Experiment gives NTi (Fm-3m) a volume of 9.51 Å³/atom (diffraction). Calculations on NTi (#8) with AM05 yield an atomic volume of 10.3 Å3/atom.
Calculations on Au2ZnSiTe4 (I-4) with PET-OMat-S (machine-learned potential) yield an atomic volume of 30.1 Å3/atom.
Calculations on SSeSi (#12) (at 4 GPa) with PET-OMat-S+D3(BJ) (machine-learned potential) yield an atomic volume of 21.4 Å3/atom.
Calculations on Ag2Zn (I4/mmm) with PBEsol yield an atomic volume of 15.7 Å3/atom.
With HSE06, we obtain for GeSe2 (#205) an atomic volume of 25.4 Å3/atom.
Calculations on ordered ScSi0.5Ge0.5Se3 (#146) (ε_biax = -3% in the (0001) plane) with HSE06+D3(BJ) yield an atomic volume of 22.2 Å3/atom.
Calculations on In2OSi (#122) with HSE06 yield an atomic volume of 21.2 Å3/atom.
With HSEsol, we obtain for Au2BiCa2Sb (#115) an atomic volume of 25.8 Å3/atom.